Compound & Symmetry & Case & Method & Remark & Result & experiment \\
\hline
Br1 Cl3 Cs1 O1 V1 & P1 & +1% biaxial strain parallel to (100) & r²SCAN & doubtful & total (electronic + ionic) dielectric constant 6 & - \\
I4 In2 Sr1 & C2/m & - & r2SCAN50 & - & computed Eg (direct) 5.041 eV & - \\
ordered KSn0.5Ge0.5Te2 & Fmm2 & - & HSE & doubtful & hole effective mass (harmonic mean over directions) 1.024 m0 & - \\
MgLaRu2Ge2 & P4mm & - & PET-OMat-S (machine-learned potential) & - & frequency of the lowest Γ-point optical mode (negative values denote imaginary frequencies) 92.14 cm^-1 & - \\
Ta2MnRu & Fm-3m & - & PET-OMat-S (machine-learned potential) & without LO-TO splitting & highest phonon wavenumber at q = 0 (without LO–TO splitting) 218 cm^-1 & - \\
ordered HgS0.8Se0.2 & Imm2 & - & Stillinger-Weber (force field) & without LO-TO splitting & highest phonon wavenumber at q = 0 (without LO–TO splitting) 346 cm^-1 & - \\
TiMo2AlC2 & P63/mmc & - & SevenNet-0 (machine-learned potential) & without LO-TO splitting & highest phonon wavenumber at q = 0 (without LO–TO splitting) 644 cm^-1 & highest zone-centre phonon 704.2 cm⁻¹ (powder, Raman) \\
Bi2 Br1 O4 Tm1 & P4/mmm & +0.75% biaxial strain parallel to (001) & HSE & - & density of states within about 0.2 eV of the Fermi energy 0.390 states/eV per atom; spin polarisation of the electronic states near the Fermi level -100 %; max. atomic spin moment ms 1.945 Bohr magnetons & - \\
half-Heusler TiPtGe & F-43m & +1.6% biaxial strain parallel to (001) & QSGW & - & computed band gap Eg 1.3 eV & - \\
delafossite AgAlO2 & R-3m & shear strain of +4.5% between the [0001] and [11-20] directions & r2SCANh & - & computed Eg (direct) 4.088 eV & - \\
In6 S12 Te1 & R-3 & - & GGA-PBEsol & - & heat of formation -0.3 eV/atom & - \\
K1 S1 & P6_3/mmc & - & Hartree-Fock & - & cell volume per atom 34 Å^3/atom & - \\
As1 Cd1 Na1 & F-43m & - & PET-MAD-S 1.6 (machine-learned potential) & - & heat of formation -0.5 eV/atom & - \\
Cr1 Nb5 & Cmmm & under an applied pressure of 20 GPa & r2SCAN+rVV10 & - & cell volume per atom 15 Å^3/atom & - \\
La2Fe2O3S2 & I4/mmm & - & WC & - & density of states within about 0.2 eV of the Fermi energy 0.377 states/eV per atom; spin polarisation of the electronic states near the Fermi level -71.61 %; max. atomic spin moment ms 3.453 Bohr magnetons & ordered moment 3.3 μB (anti-Sr2MnO2Mn2Sb2 type, tetragonal, for Fe, 1.8 K, neutron powder diffraction) \\
VIrAl2 & P4/mmm & - & r²SCAN & - & heat of formation -0.6 eV/atom & - \\